Computed values

(110)-oriented NiCoFe2 surface (Pmmm, orthorhombic), t_film = 8.2 Å | DFT-PBE | work function φ: 4.83 eV
silicon ditelluride (SiTe2) (P-3m1, trigonal), two-dimensional structure, number of layers: 2 | PBE+D3(BJ) | work function φ: 4.73 eV
(010)-oriented Cu5Ni surface (C2/m, monoclinic), t_film = 11.3 Å | DFT-PBE | work function φ: 4.62 eV
(001)-oriented MoW2Si6 surface (C222, orthorhombic), t_film = 13.2 Å | DFT-PBE | work function φ: 4.25 eV
(010)-oriented ZrCaSi2 surface (Amm2, orthorhombic), t_film = 10.2 Å | DFT-PBEsol | work function φ: 3.63 eV
(100)-oriented NiIrSi2 surface (Pmn21, orthorhombic), t_film = 7.0 Å | DFT (LDA) | work function φ: 4.95 eV
(001)-oriented tetragonal tungsten silicide surface, t_film = 7.8 Å | DFT-PBE | work function φ: 4.53 eV; vs measured: WSi2 (I4/mmm): work function 4.62 eV
(110)-oriented Mo2W3 surface (I4/mmm, tetragonal), t_film = 8.9 Å | DFT-PBE | work function φ: 4.44 eV
NiTi, (010) film, about 10 Å thick, with Co for the outermost Ni | DFT-PBEsol | work function φ: 4.34 eV
TiNbGe2 (Cmmm), (100) surface, 7.2 Å film | DFT-PBEsol | work function φ: 4.11 eV
bunsenite (nickelous oxide), (001) face, t_film = 12.6 Å | DFT-PBE (remark: not the ground state) | work function φ: 4.30 eV; vs measured: NiO (Fm-3m): work function 6.3 eV (photoemission spectroscopy)
(11-20)-oriented NbTaC surface (P3m1, trigonal), t_film = 7.8 Å | DFT-PBE | work function φ: 3.50 eV
(110)-oriented NiNbSi surface (F-43m, cubic), t_film = 9.8 Å | DFT-PBE | work function φ: 4.65 eV
(010)-oriented TaCrN2 surface (Cm, monoclinic), t_film = 4.1 Å | DFT-PBEsol (remark: not the ground state) | work function φ: 3.69 eV
MoTaGe2Si2, slab cut parallel to the (100) plane, with a thickness of about 8 Å, orientation given in the ordered crystal's own axes | DFT-PBEsol | work function φ: 4.25 eV
(001)-oriented NiTiSi surface (P4/nmm, tetragonal), t_film = 18.6 Å | DFT-PBE | work function φ: 3.47 eV
HfSSe, I substitutional on Se (I_Se) in a sheet, substitution level 1/12 | DFT-PBE (remark: doubtful) | work function φ: 4.94 eV
(001)-oriented MoW2 surface (Fmmm, orthorhombic), t_film = 20.0 Å | PW91 | work function φ: 4.81 eV
(001)-oriented PtZrSi surface (Pnma, orthorhombic), t_film = 15.2 Å | DFT-PBE | work function φ: 3.84 eV
(001)-oriented face-centered cubic elemental ruthenium surface, t_film = 15.2 Å | DFT-PBEsol | work function φ: 5.09 eV; vs measured: Ru (P63/mmc): work function 5.52 eV ((001) face, macroscopic work function)
(001)-oriented HfTa2Si6 surface (C222, orthorhombic), t_film = 13.3 Å | DFT-PBEsol | work function φ: 4.23 eV
cobalt monoboride (CoB), slab cut parallel to the (100) plane, ~8 Å thick, outermost Co replaced by Mn | DFT-PBE | work function φ: 3.55 eV
Pb3Si2C3, As substitutional on Pb (As_Pb) (next to 1 C) in a sheet, 16.7% As substitution | DFT-r2SCAN (remark: doubtful) | work function φ: 4.02 eV
(010)-oriented AuCoSi2 surface (Pmn21, orthorhombic), t_film = 16.4 Å | DFT-PBE | work function φ: 4.83 eV
(11-20)-oriented GeSiCSn surface (R3m, rhombohedral), t_film = 5.6 Å | BLYP | work function φ: 4.38 eV
(100)-oriented FeB-type hafnium monosilicide surface, t_film = 10.3 Å | DFT-PBEsol | work function φ: 2.51 eV
titanium monosulphide (TiS) (P63/mmc, hexagonal), (10-10) face, t_film = 8.3 Å | DFT-PBE | work function φ: 3.81 eV
AlZr3, slab cut parallel to the (0001) plane, ~10 Å thick, outermost Zr replaced by Na | DFT-PBEsol | work function φ: 3.21 eV
(010)-oriented Ta6CN5 surface (Amm2, orthorhombic), t_film = 4.6 Å | DFT-PBE | work function φ: 4.43 eV
graphite (carbon) (P63/mmc, hexagonal), two-dimensional structure, 1 monolayer | DFT (LDA) (remark: doubtful) | work function φ: 4.48 eV; vs measured: C (graphene, P63/mmc): work function 4.6 eV (monolayer)
copper (Cu), slab cut parallel to the (0001) plane, ~14 Å thick, outermost Cu replaced by Ag | DFT (LDA) (remark: doubtful) | work function φ: 4.99 eV
(110)-oriented Al4CoRh2Ru surface (P4mm, tetragonal), t_film = 6.2 Å | DFT-r2SCAN | work function φ: 4.78 eV